First-principles data

Calculations on H2O3Te (space group P1, #1) with HSE06@PBE yield a computed lowest direct bandgap of 5.169 eV.
With DFT (PBEsol), we obtain for ordered Zr0.75Ti0.25O2 (space group P-4m2, #115) (P = 6 GPa) a computed lowest direct bandgap of 2.345 eV.
Calculations on fluorite CdF2 (biaxially strained by -3.6% in the (001) plane) with HSE06@PBE yield a computed lowest direct bandgap of 5.517 eV. As measured, unstrained CdF2 (Fm-3m) has a smallest direct gap of 8.4 eV.
With DFT (PBEsol), we obtain for cubic perovskite O3SrZr (P = 3 GPa) a computed lowest direct bandgap of 3.569 eV.
With rev-vdW-DF2, we obtain for WSTe (space group P-6m2) (remark: doubtful: the gap is so narrow that the bands may be crossed or inverted) a computed lowest direct bandgap of 0.241 eV.
Calculations on ordered InP0.6As0.4 (space group Imm2, #44) with PBE0+D4 yield a computed lowest direct bandgap of 1.593 eV. Experimentally, InP0.6As0.4 (alloy, F-43m) has a band gap of 0.93 eV (film, 4 K, photoluminescence).
Calculations on wurtzite GaP ((0001) biaxial strain, ε∥ = +1.5%, ε⊥ = 0) with GW (G0W0 from PBEsol) yield a computed lowest direct bandgap of 1.744 eV. In the lab, GaP (P63mc) shows a band gap of 2.19 eV (nanostructure, film, 10 K, photoluminescence excitation).
With HSE06@PBE, we obtain for ordered AlTe0.25Se0.375S0.375 (space group Cm, #8) a computed lowest direct bandgap of 1.925 eV.